First-principles data

monoclinic silicon dioxide [C2] was studied in PET-OMAD-S (machine-learned potential), where its mean atomic volume equals 17.3 Å³ per atom. Experiment gives SiO2 (P3221) a volume of 12.56 Å³/atom (diffraction).
Within rigid-ion Morse (force field), tetragonal BaTiO3 [P4mm] (-1% uniaxial strain along [100]) (remark: doubtful) is found to have an energy difference ΔE with respect to the unstrained lattice of 0.546 meV atom⁻¹ and a uniaxial normal stress (compression negative) of -1.368 GPa.